Computed values

| formula | space group | case | method | result | measured |
|---|---|---|---|---|---|
| chalcopyrite silver aluminum telluride | - | cell and ions relaxed in r2SCAN+rVV10 | CAM-B3LYP | computed band gap 4.59 eV | band gap = 2.35 eV (chalcopyrite) |
| phenacite-type germanium nitride | - | - | vdW-DF2 | volume 13.4 Å³ per atom | - |
| orthorhombic lithium gallate | Pna21, orthorhombic | - | HSE06+D3 | computed least direct gap 5.20 eV | band gap = 5.6 eV (powder, optical band gap) |
| mcconnellite (cuprous chromite) | - | - | RPBE | lattice constant a 3.016 Å; lattice constant c 17.417 Å | a = 2.977, c = 17.111 Å (delafossite 3R, 300 K, hexagonal setting, powder XRD) |
| UB4 | P4/mbm | - | MS2 | spin moment of U 1.12 μB | - |
| tetragonal CsAuBr3 perovskite | - | - | r2SCAN meta-GGA | formation energy -1.05 eV per atom | - |
| hcp Tc | P63/mmc | - | rev-vdW-DF2 | isotropic shear modulus 143 GPa; isotropic Young's modulus 372 GPa; isotropic Poisson's ratio 0.301; elastic constant C11 506 GPa; elastic constant C12 236 GPa; elastic constant C13 186 GPa | shear modulus = 123 GPa (hcp, polycrystal, 298 K), Young's modulus = 322 GPa (hcp), Poisson's ratio = 0.31 (hcp) |
| hexagonal thorium disilicide | P6/mmm, hexagonal | structure from r2SCAN relaxation | RPA | formation energy -0.47 eV per atom | formation enthalpy = -174.1 kJ/mol (hexagonal, 298 K) |
| MnP-type iridium monosilicide | - | - | r²SCAN+rVV10, corrected for spin-orbit coupling | formation energy -0.70 eV per atom | formation enthalpy = -134 kJ/mol (298 K) |
| gadolinium aluminate perovskite | - | - | PBE+D3 | electronic permittivity 4.52 | - |
| cubic Ru2MnGe | Fm-3m, cubic | - | HSE06 hybrid DFT | lattice constant a 5.977 Å | a = 5.985 Å (L21, 298 K) |
| hexagonal BaV6O11 | P63/mmc, hexagonal | - | vdW-DF-cx | magnetic moment 0.07 μB per atom | - |